[r²SCAN] TiNb4N10 (P4/mmm) (remark: the magnetic order is undecided): highest magnetic moment on any atom = 0.04 μ_B, saturation magnetization = 0.04 T, abs(P(EF)) = 17 %
[HSE] AgMg2AlTe4 (I-42m): calculated minimum direct band gap = 2.64 eV, calculated Eg^SOC = 2.41 eV, calculated density = 4.46 g/cm³, energy above the convex hull of competing phases = 3 meV per atom
[r²SCAN] SrNiH3 (P6_3/mmc): V/N = 10.2 Å³ per atom
[r²SCAN] CaZnO2 (P3m1): magnetic moment = 0.00 Bohr magnetons per atom
[r²SCAN] NaCuAl2Te4 (I-4): shear modulus G = 14 GPa, elastic modulus = 37 GPa
[r²SCAN] Lu3InO6 (Ia-3): incompressibility = 163 GPa
[PBEsol+DMFT at 600 K with no U on the anions and a fixed double counting] CsCo2As2 (I4/mmm), double counting: fixed, bands: pbesol, kelvin: 600, wavelength: 5000: band gap in the paramagnetic state (DMFT optics) = 0.0 eV, DMFT-calculated reflectivity R at λ = 5000 nm = 82 %, DMFT absorption coefficient at 5000 nm = 25.6 per μm, DMFT optical spectral weight below 0.5 eV relative to band theory = 94 %, solar absorptance αs of the smooth metallic surface (DMFT) = 57 %, daylight transmittance of a 10 nm film of the metal from dynamical mean-field theory = 51 %
[r²SCAN] La4NdRu4As2P2O6 (I4mm): shear modulus G = 45 GPa, elastic modulus = 116 GPa
[r2SCAN+rVV10] MgMoN2 (P6_3/mmc): shear modulus G = 206 GPa, elastic modulus = 493 GPa
[r2SCANh] Ti5O9 (P-1): V/N = 10.5 Å³ per atom [observed: volume = 10.61 Å³/atom (diffraction)]
[r²SCAN] Zr2OsPtSb2 (I-42d): shear modulus G = 71 GPa, elastic modulus = 185 GPa
[HSEsol] chalcopyrite BeCN2: ΔHf = -0.57 eV atom⁻¹